Q: What does r2SCAN meta-GGA give for Ni3Ir (I4/mmm)?
A: The shear modulus is 109 GPa and the Young's modulus is 285 GPa.

Task: estimate the r2SCAN meta-GGA result for interstitial H in Ba2Mg16Ga (R3m).
Answer: binding energy of one added H atom 0.23 eV, volume that one added H atom takes up -0.1 Å³ and change of the cell's net moment with one H atom added 0.00 μB

Q: What does r2SCAN meta-GGA give for Sc2ZrN (Immm)?
A: The elongation of the equilibrium shape is 1.06, the flatness of the equilibrium shape is 1.143, the share of the equilibrium shape on its main form of face is 32 %, the mean surface energy of the equilibrium shape is 1.51 J/m², the formation energy of a 5 nm particle is -0.773 eV per atom and the sphericity of the equilibrium shape is 0.91.

Q: What does DD-r2SCANH with spin-orbit coupling give for BiCuP2S6 (R-3)?
A: The excess of the least direct gap over the band gap by DD-r2SCANH is 0.33 eV.

Q: What does r2SCAN+U give for 2H-barium cobaltite?
A: The volume is 13.2 Å³ per atom.
In experiments on BaCoO3 (P-6m2), the volume is 13.11 Å³/atom (diffraction).

Task: estimate the r2SCAN meta-GGA result for the (1 1 0) AgZnGaSe3 surface (I-42d).
Answer: ionization potential 5.91 eV

Task: estimate the r2SCAN+rVV10 result for the (100) surface of CaSb2O6 (P42/mnm).
Answer: ionization potential 8.16 eV

Task: estimate the HSE06 hybrid DFT result for aluminum tantalate (I41md).
Answer: calculated least direct gap 4.31 eV

Q: What does DFT (PBEsol) give for Ba8Sr7Bi8In8IrO48 (P1)?
A: The bulk modulus is 113 GPa.

Q: What does band alignment in G0W0 (on r2SCAN's bands) give for the (1 1 0) cubic zinc telluride surface?
A: The ionisation energy by G0W0 is 6.20 eV and the electron affinity by G0W0 is 3.58 eV.
Measurements on it find an ionisation energy of 5.76 eV ((110) face). Measurements on ZnTe (F-43m) find an electron affinity of 3.53 eV.

Task: estimate the r2SCAN+U result for Ca6TiO8 (Fm-3m).
Answer: density 3.31 g/cm³ and energy above competing phases 12 meV/atom

Q: What does r2SCAN meta-GGA give for double perovskite LiSm2IrO6 (remark: 4f moments left out)?
A: The net magnetic moment is 0.00 μB per atom.

Q: What does r2SCAN meta-GGA give for Sc10In3Sb3 (P-62m)?
A: The volume is 23.3 Å³ per atom.

Q: What does HSE06+D3 give for CdIn2GeN4 (I-42m)?
A: The net magnetic moment is 0.00 μB per atom.

Task: estimate the HSE06 hybrid DFT result for orthorhombic zirconium molybdate.
Answer: formation energy -2.39 eV per atom

Q: What does r2SCAN+rVV10 give for Na24LaEr7Br48 (P-1) (remark: 4f levels left out)?
A: The calculated band gap is 4.46 eV.

Task: estimate the r2SCAN+U result for BiGa7Ti8F48 (P-1).
Answer: shear modulus 32 GPa and Young's modulus 70 GPa

Q: What does r2SCAN meta-GGA give for HoZrN2 (R-3m)?
A: The volume is 13.0 Å³ per atom.

Task: estimate the r2SCAN+rVV10 result for FeRh2Se4 (C2/m).
Answer: net magnetic moment 0.00 μB per atom

Q: What does r2SCANh give for Na2CdSiS4 (Pmn21) (no spin)?
A: The calculated least direct gap is 3.22 eV and the density is 2.69 g/cm³.

Q: What does r2SCAN meta-GGA give for the (2 0 1) Hf4NiGa surface (P4/mcc)?
A: The work function is 3.81 eV.

Task: estimate the r2SCANh result for BiZn16Al15O16N16 (Cm).
Answer: volume 11.2 Å³ per atom

Task: estimate the r2SCAN meta-GGA result for vanadium digermanide (P6222).
Answer: volume 14.4 Å³ per atom

Task: estimate the HSE06 hybrid DFT result for ordered Ge0.5Si0.5S2 (I-4).
Answer: calculated least direct gap 3.83 eV, density 2.69 g/cm³ and energy above competing phases 38 meV/atom

Task: estimate the r2SCAN meta-GGA result for calcium indium sulfide (Imma).
Answer: bulk modulus 68 GPa

Q: What does r2SCAN meta-GGA give for NiIn31S32 (Cm) (remark: the magnetic order is undecided)?
A: The largest atomic moment is 1.21 μB, the magnetisation is 0.01 T and the lead of parallel spins over the best other order is 0.0 meV per magnetic atom.

Task: estimate the r2SCAN0 result for Y8Al7VO24 (P-1).
Answer: volume 10.2 Å³ per atom

Q: What does r2SCAN+rVV10 give for MgZnGe (P4/nmm)?
A: The mean surface energy of the equilibrium shape is 0.72 J/m², the flatness of the equilibrium shape is 1, the elongation of the equilibrium shape is 1.14, the sphericity of the equilibrium shape is 0.93 and the formation energy of a 5 nm particle is -0.016 eV per atom.

Q: What does HSE06 hybrid DFT give for Cu8Hg4TcSi3Te8Se8 (C2)?
A: The calculated band gap is 0.67 eV.

Q: What does r2SCAN+U give for Gd2Mo2O7 (I41/a)?
A: The volume is 12.7 Å³ per atom.

Q: What does r2SCAN+rVV10 give for the (4 0 -1) MnSnI4 surface (C2/m)?
A: The surface energy is 0.16 J/m².

Task: estimate the r2SCAN meta-GGA result for the (10-14) Li4Sn3S8 surface (R-3m).
Answer: surface energy 0.33 J/m²